Simulation summary

AlSbO4 in I-4, No. 82; HSE06@PBE; theoretical smallest direct gap 5.140 eV
LuTaN2O in Pmc21, No. 26; HSE; theoretical smallest direct gap 3.119 eV
CuBC4N4 in P-43m, No. 215, (111)-plane biaxial strain: +2.4%; DFT-LDA; theoretical smallest direct gap 3.478 eV
GaAl2P3 in P3m1, No. 156; HSEsol; theoretical smallest direct gap 2.945 eV
ZrPbO4 in I41md, No. 109; r2SCAN+rVV10; theoretical smallest direct gap 1.409 eV
AgCuIn2Te4 in I-4, No. 82, 1 GPa; HSE; theoretical smallest direct gap 1.050 eV
AgTlTe in P4/nmm, No. 129; HSE; theoretical smallest direct gap 1.594 eV
BaSb2As2O11 in R-3m; GGA-PBEsol (remark: doubtful: two programs disagree under PBEsol); theoretical smallest direct gap 1.048 eV
BaBr3 in P-1, No. 2; SOGGA11-X; theoretical smallest direct gap 4.683 eV
MgBeZn2Se4 in R3m, No. 160; HSE; theoretical smallest direct gap 2.902 eV
delafossite AgAlO2 in R-3m, No. 166, (10-10)-plane biaxial strain: +1.5%; GGA-PBEsol; theoretical smallest direct gap 2.775 eV
rock-salt CdO, (001)-plane biaxial strain: +1.6%; LAK (remark: doubtful: the gap is so narrow that the bands may be crossed or inverted); theoretical smallest direct gap 1.205 eV; vs observed: unstrained CdO (rock salt, Fm-3m): smallest direct gap 2.3 eV
Bi2O2Se in I4/mmm, No. 139, +3% biaxial (110) strain at constant perpendicular cell length; PBEsol+D3; theoretical smallest direct gap 1.040 eV
MgTa2O6 in P42/mnm, No. 136, (001)-plane biaxial strain: +1.5%; RS-DDH; theoretical smallest direct gap 4.853 eV; vs observed: MgTa2O6 (P42/mnm): optical gap 4.28 eV (at an unstated temperature, from the absorption edge in transmission, on a single crystal)
YHBrI in P63mc; evGW@r2SCAN; theoretical smallest direct gap 5.645 eV
Ag2CaSiTe4 in I-42m; TM; theoretical smallest direct gap 1.337 eV
Cs2K2Mg4SbAs3 in I4mm, No. 107; GW (G₀W₀@r2SCAN); theoretical smallest direct gap 2.000 eV
CsRb2VO4 in I-42m, No. 121, 2.5 GPa; r²SCAN; theoretical smallest direct gap 4.393 eV
ScAl4N5 in I-4m2, No. 119, -2.25% [100] uniaxial strain, lateral dimensions fixed; r2SCANh; theoretical smallest direct gap 3.703 eV; vs observed: Sc0.20Al0.80N (wurtzite, P63mc): band gap 5.4 eV (film, optical absorption)
Zn4S2SeTe in P3m1, No. 156; revTPSS; theoretical smallest direct gap 0.505 eV
Rb3InH6 in Fm-3m, No. 225, same cell size and shape as Rb3RhH6; TASK; theoretical smallest direct gap 4.911 eV
FrAgCu2Se2 in C2/m, No. 12, (010)-plane biaxial strain: +1%; GGA-PBEsol; theoretical smallest direct gap 1.510 eV
R-Nb2O5, +5.4% shear, axes [010] and [001]; B1WC; theoretical smallest direct gap 4.279 eV; vs observed: unstrained Nb2O5 (orthorhombic T-phase, Pbam): band gap 3.42 eV (powder, UV-vis spectroscopy)
AgZnScSe3 in Cm; GGA-PBEsol; theoretical smallest direct gap 1.257 eV
chalcopyrite-type CuPN2; r²SCAN; theoretical smallest direct gap 2.381 eV
HgSe in Pmmn, No. 59; HSE; theoretical smallest direct gap 0.377 eV; vs observed: HgSe (F-43m): band gap 0.0 eV (zero-gap material)
WSTe in R3m, No. 160, 0.5 GPa; HSE06@PBE; theoretical smallest direct gap 2.002 eV
AgI in Cmme, No. 67; GW (G₀W₀@HSE06); theoretical smallest direct gap 3.955 eV; vs observed: AgI (P63mc): band gap 2.8 eV
In2Ga2BAs5 in I-4m2, No. 119; LAK; theoretical smallest direct gap 0.512 eV
MgZn4SSe4 in I-4m2, No. 119, +2% [001] uniaxial strain, lateral dimensions fixed; GGA-PBEsol; theoretical smallest direct gap 1.460 eV
K2NiCl4 in P4/mmm, No. 123; GGA-PBEsol (remark: doubtful: two programs disagree under PBEsol); theoretical smallest direct gap 0.655 eV
MgCd2SeSTe in Cm, No. 8, +3% biaxial (001) strain at constant perpendicular cell length; r2SCAN+SOC; theoretical smallest direct gap 1.294 eV